DFT results

DFT (PBEsol) predicts that zinc-blende GaSb in F-43m (at 4.5 GPa) (remark: without LO-TO splitting) has a top optical phonon of 243 cm-1. In the lab, GaSb (F-43m) shows a highest zone-centre phonon of 226 cm⁻¹ (by Raman scattering, on a bulk sample).
DFT (PBEsol) predicts that GaAl2BN4 in I-42m (-3% biaxial strain in the (001) plane, other dimensions held) has a static permittivity of 8.9.
DFT (PBEsol) gives V₃B₄ in Immm an energy of formation of -0.88 eV/atom. In the lab, it shows a formation enthalpy of -486.6 kJ/mol (298 K).
PBEsol+SOC gives zinc-blende InP in F4̄3m (+0.8% uniaxial strain along [110]) a theoretical band gap of 0.42 eV. Measurements on unstrained InP (sphalerite, F-43m) find a band gap of 1.35 eV (at Γ).
PET-OMat-S (machine-learned potential) predicts that ZnPdRuY₂ in Imm2 has a bulk modulus of 96 GPa.
hybrid DFT (HSE06) predicts that SnAuIn in F4̄3m has a density of states within about 0.2 eV of the Fermi level of 0.295 states/eV per atom, a mean Fermi velocity of 12.54 10⁵ m/s, a shear modulus (Hill average) of 18.29 GPa, a Young's modulus (Hill average) of 50.44 GPa, an elastic constant C11 of 94.07 GPa and an elastic constant C12 of 56.86 GPa.
LMBJ predicts that PbSi5 in C2/m has a theoretical band gap of 0.48 eV.
DFT (PBEsol) gives ordered Mg₀.₇₅Zn₀.₂₅O in P6̄m2 (at 3 GPa) a lowest optical phonon at the zone centre (negative if imaginary) of 150.8 cm⁻¹, a mean lattice thermal conductivity at 300 K of 32.64 W/(m K), a lattice thermal conductivity across the c axis at 300 K of 28.89 W/(m K), a lattice thermal conductivity along the c axis at 300 K of 40.12 W/(m K) and a mean lattice thermal conductivity at 300 K with a single isotope of each element of 34.04 W/(m K).
HISS gives Au₂RbCs₃HCl in Pm a longitudinal speed of sound in a polycrystal of 1.947 km/s, a transverse speed of sound in a polycrystal of 1.072 km/s and an elastic Debye temperature of 101.7 K.
PET-OMat-S (machine-learned potential) gives AlIn₃N₃As in P3m1 an energy of formation of -0.10 eV/atom.
r2SCANh gives wurtzite ZnTe in P6₃mc a theoretical band gap of 2.39 eV. As measured, ZnTe (P63mc) has a band gap of 2.3 eV (nanostructure, micro-photoluminescence of single nanowires at room temperature).
OFR2 predicts that ordered GaSb₀.₆₂₅As₀.₃₇₅ in I4̄m2 has a theoretical band gap of 0.00 eV.
HSE03 predicts that In₂ZnTi₂Zr in I4/mmm has a theoretical band gap of 0.00 eV.
mBEEF gives TaInSe₄ in P2/c (-1% uniaxial strain along [100]) a density of states within about 0.4 eV of the Fermi level of 0.140 states/eV per atom.
DFT (r2SCAN) gives chalcopyrite GaCuS₂ (-1% uniaxial strain along [110]) (remark: without LO-TO splitting) a top optical phonon of 364 cm-1. In experiments on unstrained GaCuS2 (chalcopyrite, I-42d), the highest zone-centre phonon is 372 cm⁻¹ (Raman spectroscopy).
revTPSS gives Ti₃C₂P in P6₃/mmc a density of states within about 0.4 eV of the Fermi level of 0.379 states/eV per atom.
hybrid DFT (HSE06) gives ScPt2Zn3 in P6/mmm (-0.5% biaxial strain in the (0001) plane) a lowest optical phonon at the zone centre (negative if imaginary) of 36.67 cm⁻¹.
DFT (PBEsol) predicts that LuSi₂TaO₈ in I4̄m2 has a bulk modulus of 222 GPa.
DFT (r2SCAN) gives Ti₃C₂Al MAX phase a theoretical band gap of 0.00 eV. Experiment gives it a band gap of 0 eV (MAX phase, a metal, no gap).
MVS predicts that LiRbO in F4̄3m has a mean electron mass of 0.46 m_e.
DFT (PBEsol) predicts that Be4SeTe3 in P-4m2 (at 6 GPa) (remark: without LO-TO splitting) has a top optical phonon of 603 cm-1.
WC gives AlLaLi₂Te₄ in P2/m (remark: doubtful: it includes the strain energy of another functional's geometry) an energy of formation of -0.91 eV/atom.
DFT (PBEsol) predicts that Ni₂HfLaGe₂ in P3̄m1 has an elastic constant C33 of 163.4 GPa, an elastic constant C44 of 62.56 GPa, a Drude plasma energy (mean over directions) of 3.362 eV, a Drude plasma energy (in the basal plane) of 3.237 eV, a Drude plasma energy (along c) of 3.600 eV and a resistivity times mean free path, ρλ (mean over directions) of 17.53 10⁻¹⁶ Ω m².
hybrid DFT (HSE06) gives InAuTe₂ in P4̄m2 a theoretical band gap of 0.00 eV.
PBEsol+D3(BJ) predicts that Cu₂GeS₂Te in Imm2 has a lowest optical phonon at the zone centre (negative if imaginary) of 49.27 cm⁻¹.
DFT (r2SCAN) gives FeB-type LaSi in Pnma a density of 5.361 g/cm³, a mean distance to the nearest neighbour of 2.836 Å, a lattice constant a of 8.498 Å, a lattice constant b of 4.009 Å, a lattice constant c of 6.073 Å and a mean distance from the La site to its 7 nearest neighbours of 3.216 Å. Measurements on it find a density of 5.386 g/cm³ (orthorhombic, X-ray density) and a = 8.392, b = 3.999, c = 6.062 Å (X-ray diffraction, on the paper's own axes).
DFT (r2SCAN) predicts that ordered Zn₀.₅Cd₀.₅SiGeO₅ in C2 has a volume of 10.7 Å³/atom.
rev-vdW-DF2 gives PdMoHf₂ in P4/mmm an energy of formation of -0.47 eV/atom.
HSEsol predicts that Cu₅Ge in R32 has a volume of 11.9 Å³/atom.
hybrid DFT (HSE06) gives RbAsCl3F in P1 (-4.5% biaxial strain in the (001) plane) a theoretical smallest direct gap of 4.882 eV.
MACE-MPA-0 (machine-learned potential) gives AgCuTi₄ in P4/mmm a volume of 16.3 Å³/atom.
DFT (r2SCAN) predicts that Pt₃Rh in Pm3̄m (remark: without LO-TO splitting) has a top optical phonon of 204 cm-1.